- LuFeVO4 in R3m: GGA-PBE density of states within about 0.4 eV of the Fermi level 0.691 states/eV per atom, spin polarisation near the Fermi level -24.07 %, largest spin moment on one atom 3.621 μB
- Li2AgP in P6_3/mmc: LDA density of states within about 0.4 eV of the Fermi level 0.068 states/eV per atom
- IrPtAl2 in P4/mmm: GGA-PBE density of states within about 0.4 eV of the Fermi level 0.244 states/eV per atom
- L10 AgAu in P4/mmm: GGA-PBE density of states within about 0.4 eV of the Fermi level 0.277 states/eV per atom, Drude plasma energy (mean over directions) 8.409 eV, Drude plasma energy (in the basal plane) 8.543 eV, Drude plasma energy (along c) 8.136 eV, resistivity times mean free path, ρλ (mean over directions) 9.295 10⁻¹⁶ Ω m², resistivity times mean free path, ρλ (in the basal plane) 8.867 10⁻¹⁶ Ω m²; vs experiment: Au0.5Ag0.5 (alloy, Fm-3m): plasma energy 9.02 eV (film, Drude term of a Drude plus two-critical-point model)
- Fe6CoPtPd2Ni2 in Cm: BLYP density of states within about 0.4 eV of the Fermi level 0.853 states/eV per atom, spin polarisation near the Fermi level -39.86 %, largest spin moment on one atom 2.726 μB
- Hf2CN in R-3m: GGA-PBE density of states within about 0.4 eV of the Fermi level 0.214 states/eV per atom
- LiAg2 in P2/m: BLYP density of states within about 0.4 eV of the Fermi level 0.260 states/eV per atom
- CuS2 in Pa-3, Se substitutional on S, 12.5% Se substitution: optB88-vdW density of states within about 0.4 eV of the Fermi level 0.557 states/eV per atom
- TaN in P6_3/mmc, C substitutional on N, 1/18 substitution: GGA-PBEsol density of states within about 0.4 eV of the Fermi level 0.204 states/eV per atom
- NiCuSi in F-43m, neutral Si monovacancy, simulation box of 24 atoms: r²SCAN density of states within about 0.4 eV of the Fermi level 0.515 states/eV per atom
- TaMoS3Se in P3m1: PBE+D3(BJ) (remark: doubtful) density of states within about 0.4 eV of the Fermi level 0.353 states/eV per atom
- SnSi2Ge3 in P3m1: GGA-PBEsol density of states within about 0.4 eV of the Fermi level 0.095 states/eV per atom
- FeCoNi in P3m1, neutral Ni-on-Fe antisite, 27-atom cell: GGA-PBE density of states within about 0.4 eV of the Fermi level 1.185 states/eV per atom, spin polarisation near the Fermi level -60.25 %, net spin moment of the cell 41.66 μB, largest spin moment on one atom 2.555 μB
- ZrAlB4 in Pmmm, C substitutional on B (site 1 of 2), 1/16 substitution: LDA density of states within about 0.4 eV of the Fermi level 0.192 states/eV per atom
- W2CuAl5 in P4/mmm, neutral Al-on-Cu antisite, 32-atom cell: GGA-PBEsol density of states within about 0.4 eV of the Fermi level 0.243 states/eV per atom
- TiN in I4/mmm: TPSS density of states within about 0.4 eV of the Fermi level 0.422 states/eV per atom
- RuNiAl2 in P4/mmm, Fe substitutional on Ni, 25% Fe substitution: GGA-PBE density of states within about 0.4 eV of the Fermi level 0.489 states/eV per atom
- In2TeSe in P4/mmm, neutral Te vacancy, 32-atom cell: GGA-PBEsol density of states within about 0.4 eV of the Fermi level 0.360 states/eV per atom
- MnFe5 in P-3m1, Cr substitutional on Fe (next to 6 Fe and 2 Mn), 20% Cr substitution: AM05 (remark: doubtful) density of states within about 0.4 eV of the Fermi level 0.953 states/eV per atom, spin polarisation near the Fermi level 7.52 %, net spin moment of the cell 8.467 μB, largest spin moment on one atom 2.008 μB
- ordered W0.5Mo0.5N in P3m1: GGA-PBE density of states within about 0.4 eV of the Fermi level 0.700 states/eV per atom
- ordered Ta0.5Nb0.5Ru3 in C2/m, neutral Ta monovacancy, simulation box of 32 atoms: r2SCAN+SOC density of states within about 0.4 eV of the Fermi level 1.082 states/eV per atom
- Cu2SnBi in P-6m2, neutral Bi-on-Sn antisite, 32-atom cell: GGA-PBE density of states within about 0.4 eV of the Fermi level 0.357 states/eV per atom
- TiWN in Cm: LDA density of states within about 0.4 eV of the Fermi level 0.398 states/eV per atom
- Nb2W2S3Se5 in P3m1, neutral Nb vacancy (next to 6 Se), 36-atom cell: PBE+D3(BJ) density of states within about 0.4 eV of the Fermi level 0.346 states/eV per atom